hcp Dy (P63/mmc): calculated and measured properties

Poisson's ratio. Calculations give 0.218 with DFT (r2SCAN), 0.239 with DFT (PBE), 0.215 with r2SCAN+D3, 0.249 with BEEF-vdW, 0.239 with PBE+D3, 0.236 with revTPSS, 0.25 with optB86b-vdW, 0.236 with MS2, 0.227 with revPBE, 0.251 with vdW-DF3-opt2, 0.25 with rev-vdW-DF2, 0.247 with vdW-DF-cx, 0.244 with DFT (PBEsol) and 0.265 with DFT (LDA). Experiment gives 0.247 (polycrystal, 295 K) and 0.238 (hcp).

Bulk modulus. Calculations give 42.4 GPa with BEEF-vdW, 46.9 GPa with DFT (LDA), 43.4 GPa with LAK, 42 GPa with DFT (r2SCAN), 42.3 GPa with DFT (PBEsol), 38.6 GPa with BLYP, 41.5 GPa with PBE+D3, 38.8 GPa with RPBE, 42.9 GPa with optB88-vdW, 42.9 GPa with vdW-DF-cx, 40.3 GPa with DFT (PBE), 42.7 GPa with r2SCAN+D3, 42.5 GPa with rev-vdW-DF2 and 43.1 GPa with vdW-DF3-opt2. Experiment gives 38.4 GPa (298 K, isothermal).

Lattice constant a. Calculations give 3.654 Å with LAK, 3.661 Å with vdW-DF2, 3.604 Å with DFT (r2SCAN), 3.543 Å with vdW-DF-cx, 3.551 Å with vdW-DF3-opt2, 3.619 Å with DFT (PBE), 3.465 Å with DFT (LDA), 3.587 Å with SCAN, 3.561 Å with revTPSS, 3.676 Å with RPBE, 3.54 Å with DFT (PBEsol), 3.611 Å with BEEF-vdW, 3.574 Å with r2SCAN+D3 and 3.551 Å with PBE+D3. In the lab it is 3.593 Å (hcp), 3.59 Å (hcp) and 3.595 Å (hcp, 293 K, X-ray diffraction).

Volume. Calculations give 31.94 Å³/atom with DFT (PBE), 31.53 Å³/atom with r2SCAN+D3, 33.17 Å³/atom with vdW-DF2, 31.82 Å³/atom with rVV10, 32.29 Å³/atom with DFT (r2SCAN), 30.02 Å³/atom with DFT (PBEsol), 33.4 Å³/atom with RPBE, 30.52 Å³/atom with rev-vdW-DF2, 33 Å³/atom with revPBE, 28.35 Å³/atom with DFT (LDA), 30.09 Å³/atom with revPBE+D3, 31.01 Å³/atom with SCAN, 30.5 Å³/atom with revTPSS and 30.28 Å³/atom with vdW-DF3-opt2. Measurements give 31.52 Å³/atom (diffraction) and 31.53 Å³/atom (49 K, diffraction).

Young's modulus. Calculations give 58.5 GPa with vdW-DF2, 66 GPa with revPBE+D3, 64.9 GPa with DFT (PBEsol), 66 GPa with DFT (LDA), 73.6 GPa with LAK, 63 GPa with DFT (PBE), 64.9 GPa with PBE+D3, 65.7 GPa with revTPSS, 71 GPa with DFT (r2SCAN), 64.7 GPa with AM05, 63.9 GPa with BEEF-vdW, 65 GPa with vdW-DF-cx, 63.7 GPa with rev-vdW-DF2 and 64.1 GPa with RPBE. In the lab it is 61.4 GPa (α, hexagonal), 63.1 GPa (low reliability), 63.4 GPa (polycrystal, 298 K) and 63 GPa (293 K).

C44. Calculations give 24.4 GPa with optB86b-vdW, 24.5 GPa with DFT (PBEsol), 23.6 GPa with optB88-vdW, 25 GPa with PBE+D3, 25.4 GPa with revPBE, 23 GPa with DFT (LDA), 25.6 GPa with revPBE+D3, 28 GPa with r2SCAN+D3, 26 GPa with revTPSS, 22.8 GPa with BLYP, 26.3 GPa with MS2, 25.3 GPa with DFT (r2SCAN), 24.3 GPa with vdW-DF3-opt2 and 25.3 GPa with DFT (PBE). Experiment gives 24.27 GPa (α, hcp, single crystal, 298 K, adiabatic).

Transverse speed of sound. Calculations give 1.73 km/s with BEEF-vdW, 1.73 km/s with revTPSS, 1.68 km/s with optB88-vdW, 1.66 km/s with DFT (LDA), 1.79 km/s with revPBE, 1.88 km/s with DFT (r2SCAN), 1.72 km/s with PBE+D3, 1.87 km/s with r2SCAN+D3, 1.7 km/s with DFT (PBEsol), 1.7 km/s with vdW-DF3-opt2, 1.7 km/s with vdW-DF-cx, 1.74 km/s with DFT (PBE), 1.66 km/s with BLYP and 1.69 km/s with vdW-DF2. In the lab it is 1.78 km/s and 1720 m/s, or 1.72 km/s.

Longitudinal speed of sound. Calculations give 2.93 km/s with DFT (LDA), 2.95 km/s with revTPSS, 2.94 km/s with rev-vdW-DF2, 3.02 km/s with RPBE, 2.94 km/s with optB88-vdW, 3.13 km/s with DFT (r2SCAN), 2.94 km/s with optB86b-vdW, 3.25 km/s with LAK, 2.95 km/s with vdW-DF3-opt2, 2.93 km/s with DFT (PBEsol), 3.11 km/s with r2SCAN+D3, 2.96 km/s with DFT (PBE), 2.93 km/s with PBE+D3 and 3 km/s with BEEF-vdW. In the lab it is 3.07 km/s, 2.96 km/s (298 K) and 3000 m/s, or 3 km/s (hcp).

C11. Calculations give 78 GPa with DFT (r2SCAN), 73.1 GPa with PBE+D3, 72.6 GPa with revPBE, 73.2 GPa with RPBE, 74.6 GPa with vdW-DF-cx, 70.7 GPa with DFT (PBE), 73.1 GPa with optB88-vdW, 81.2 GPa with DFT (LDA), 72.8 GPa with BEEF-vdW, 72.7 GPa with revTPSS, 73.4 GPa with optB86b-vdW, 72.5 GPa with rVV10, 86.9 GPa with LAK and 74.4 GPa with DFT (PBEsol). In the lab it is 74.66 GPa (α, hcp, single crystal, 298 K, adiabatic) and 74 GPa (hexagonal, single crystal, 298 K).

C33. Calculations give 89.8 GPa with revPBE+D3, 88.8 GPa with r2SCAN+D3, 88.6 GPa with rev-vdW-DF2, 81.6 GPa with DFT (r2SCAN), 92.3 GPa with DFT (LDA), 90.5 GPa with vdW-DF-cx, 87.8 GPa with optB88-vdW, 87.2 GPa with LAK, 89.1 GPa with DFT (PBEsol), 80.4 GPa with revPBE, 83.1 GPa with DFT (PBE), 89.5 GPa with revTPSS, 89 GPa with optB86b-vdW and 86.7 GPa with BEEF-vdW. Measurements give 78 GPa (α, hcp, 300 K), 78.7 GPa (hcp, single crystal, 298 K) and 78.6 GPa (hexagonal, single crystal, 298 K).